Task: estimate the r²SCAN+rVV10 result for AgYSrTeSe2 (Cmcm, #63).
Answer: heat of formation -1.61 eV atom⁻¹

Task: estimate the r²SCAN+U result for Ce2TlLiBr8 (P2/m, #10).
Answer: mean atomic volume 36.3 Å3/atom

Q: What does r²SCAN+U give for Mn4K3F12 (Im-3m, #229)?
A: The 450 nm reflectance is 2 %, the 550 nm reflectance is 1 %, the 633 nm reflectance is 0.0 % and the 650 nm reflectance is 0.0 %.

Task: estimate the r²SCAN result for AlCuBa (P213, #198).
Answer: ε″ (interband, 3 eV) 8.5 and ε″ (interband, 5 eV) 2.6

Task: estimate the r²SCAN shifted to the HSE06 gap result for ZrNb(PO4)3 (R3c).
Answer: long-wavelength refractive index 1.73, optical permittivity ε_opt 3.00, n at 589 nm 1.77, zero-frequency electronic birefringence Δn(0) 0.013, birefringence value (Δn) at λ = 589 nm 0.015 and Abbe no. 28

Task: estimate the r²SCAN result for RbYS2O8 (P2/c, #13).
Answer: m_h* (∥ c) 7.0 m₀ and hole mass along the b-axis 28 m₀

Q: What does r²SCAN give for Cs2Mg(H2P2O7)2·2H2O (P-1, #2)?
A: The occupation n_5p per Cs atom is 6.0, the Cs 5p-band center vs. VBM (occupied states) is -5.39 eV, the occupation n_1s per H atom is 0.4, the H 1s-band center vs. VBM (occupied states) is -6.88 eV, the occupation n_3p per P atom is 1.1 and the P 3p-band center vs. VBM (occupied states) is -5.10 eV.

Task: estimate the r²SCAN+U result for TlMn(SO4)2 (P-1).
Answer: hole eff. mass (8° from [1−10]) 3.4 m₀, hole eff. mass (7° from [110]) 7.7 m₀ and m_h* (6° from c*) 15 m₀

Q: What does r²SCAN+rVV10 give for C18H15Br2Sb (Fdd2, #43)?
A: The ⟨V_Bader⟩(C) is 11.9 Å^3, the ⟨V_Bader⟩(Sb) is 16.7 Å^3, the ⟨V_Bader⟩(H) is 6.9 Å^3 and the ⟨V_Bader⟩(Br) is 39.0 Å^3.

Q: What does r²SCAN give for Zr3Rh2PdZnAl2 (Amm2)?
A: The 450 nm reflectance is 52 %, the 550 nm reflectance is 58 %, the 633 nm reflectance is 57 % and the 650 nm reflectance is 58 %.

Task: estimate the r²SCAN result for Ir2La3Ge4 (C2/m, #12).
Answer: ε″ (interband, 0.5 eV) 43, ε″ (interband, 0.75 eV) 34, ε″ (interband, 1 eV) 28, ε″ (interband, 1.25 eV) 25, ε″ (interband, 1.5 eV) 23 and ε″ (interband, 2 eV) 18

Q: What does r²SCAN give for CuS2 (C2/m) (remark: metallic, and in good metals electrons carry most of the heat)?
A: The ratio of bulk modulus to shear modulus is 2.81, the v_l is 5.29 km s⁻¹, the S-wave velocity V_S is 2.60 km s⁻¹, the average sound speed v_avg is 2.92 km s⁻¹, the θ_D is 340 K and the κ_ph,min is 0.89 W/mK.
When CuS2 (Pa-3) is measured, the Debye temperature is 388 K (calorimetric, low-temperature specific heat).